Calculated properties

Li6S2HI (C2), +3% biaxial strain in the (001) plane by MACE-MPA-0 (machine-learned potential) -> mean atomic volume 19.0 Å^3/atom
TiN (P63/mmc) by DFT (r2SCAN) -> mean atomic volume 9.5 Å^3/atom; vs experimental value: TiN (Fm-3m): volume 9.51 Å³/atom (diffraction)
gadolinium oxyselenide (Gd2O2Se) (P-3m1, No. 164), -0.75% [0001] uniaxial strain by SevenNet-l3i5+D3(BJ) (machine-learned potential) -> mean atomic volume 17.7 Å^3/atom; vs experimental value: unstrained Gd2O2Se (P-3m1): volume 17.81 Å³/atom (diffraction)
ordered GaTe0.5Se0.5 (R3m, No. 160), ε_biax = -2.25% in the (0001) plane by r2SCAN+D3(BJ) -> mean atomic volume 26.6 Å^3/atom
CuPb3Se2Te2 (Pm, No. 6) by DFT (r2SCAN) -> mean atomic volume 30.8 Å^3/atom
NbP (I41md), +1% biaxial strain in the (001) plane by DFT (PBEsol) -> mean atomic volume 15.7 Å^3/atom
SiGe5 (I-4m2), at 3 GPa by PET-OMAD-S (machine-learned potential) -> mean atomic volume 21.4 Å^3/atom
rock salt titanium carbide by DFT (PBE) -> mean atomic volume 10.2 Å^3/atom; vs experimental value: volume 10.13 Å³/atom (diffraction)
PtMn3 (Pm-3m, No. 221) by MACE-MPA-0 (machine-learned potential) (remark: not the ground state) -> mean atomic volume 13.5 Å^3/atom
Cr2CN (R-3m, No. 166), spin-restricted by DFT (PBE) -> mean atomic volume 8.4 Å^3/atom
ordered Ga0.5Al0.5As (P3m1, No. 156), ε_biax = -0.75% in the (0001) plane by DFT (PBEsol) -> mean atomic volume 22.7 Å^3/atom
bcc indium by DFT (LDA) -> mean atomic volume 24.4 Å^3/atom; vs experimental value: In (I4/mmm): volume 26.02 Å³/atom (diffraction)
chromium(II) fluoride (CrF2) (P21/c, No. 14), ε_biax = +1.2% in the (100) plane by PBE+D3(BJ) -> mean atomic volume 13.3 Å^3/atom; vs experimental value: unstrained CrF2 (P21/c): volume 12.96 Å³/atom (diffraction)
NbW3Mo2 (Amm2, No. 38), +0.75% [010] uniaxial strain by DFT (r2SCAN) -> mean atomic volume 16.2 Å^3/atom
Ga2In3BN6 (Cm, No. 8) by DFT (PBE) -> mean atomic volume 12.7 Å^3/atom
ZrSnGe4Si2O16 (Cm, No. 8), -1.6% [001] uniaxial strain by DFT (PBEsol) -> mean atomic volume 9.7 Å^3/atom
ordered Ga0.5Al0.5P (Pmn21, No. 31), ε_biax = +3% in the (001) plane by PET-OMAD-S+D3(BJ) (machine-learned potential) -> mean atomic volume 20.3 Å^3/atom
NiFe (P2/m) by DFT (PBE) -> mean atomic volume 11.4 Å^3/atom; vs experimental value: NiFe (P4/mmm): volume 11.49 Å³/atom (diffraction)
Rb2AgInBr6 (Fm-3m), -2.4% biaxial strain in the (001) plane by DFT (PBEsol) -> mean atomic volume 31.1 Å^3/atom
ordered ZrTa0.5Nb0.5N2 (P-6m2, No. 187), ε_biax = +0.75% in the (11-20) plane by DFT (PBE) -> mean atomic volume 11.5 Å^3/atom
cinnabar (mercury sulfide), ε_biax = -0.75% in the (10-10) plane by PBE+D3(BJ) -> mean atomic volume 23.6 Å^3/atom; vs experimental value: unstrained HgS (P3221): volume 23.55 Å³/atom (diffraction)
K2HgO2 (I4/mmm, No. 139), ε_biax = -1% in the (110) plane by CHGNet 0.3.0 (machine-learned potential) -> mean atomic volume 22.5 Å^3/atom; vs experimental value: unstrained K2HgO2 (I4/mmm): volume 21.42 Å³/atom (diffraction)
Ti3Ag (Pm-3m, No. 221) by DFT (LDA) -> mean atomic volume 15.9 Å^3/atom; vs experimental value: Ti3Ag (P4/mmm): volume 17.31 Å³/atom (diffraction)
NbCl2Br2 (Cm), at 1.5 GPa by PET-OMat-S+D3(BJ) (machine-learned potential) -> mean atomic volume 25.0 Å^3/atom
Hf2ZrTi3H6 (Pm, No. 6), +2.4% [001] uniaxial strain by DFT (PBE) -> mean atomic volume 11.5 Å^3/atom
Ti3MoRuCo (P4mm, No. 99), ε_biax = +0.5% in the (001) plane by MACE-MPA-0 (machine-learned potential) -> mean atomic volume 14.6 Å^3/atom
PbBrI (R3m), +2.4% biaxial strain in the (0001) plane by optB88-vdW -> mean atomic volume 41.1 Å^3/atom
YSc6N7 (C2/m, No. 12), ε_biax = +1% in the (010) plane by DFT (PBEsol) -> mean atomic volume 11.8 Å^3/atom
Nb4C3N (Pm-3m, No. 221) by DFT (r2SCAN) -> mean atomic volume 11.1 Å^3/atom
ordered Y2In2Al0.5Ga0.5N5 (Pm, No. 6) by PET-MAD-S 1.6 (machine-learned potential) -> mean atomic volume 12.7 Å^3/atom
Ba3HfTi2O9 (P4/mmm) by MACE-MPA-0 (machine-learned potential) -> mean atomic volume 13.7 Å^3/atom
NaLiTaNbO6 (R3), +1.5% biaxial strain in the (0001) plane by DFT (PBEsol) -> mean atomic volume 11.6 Å^3/atom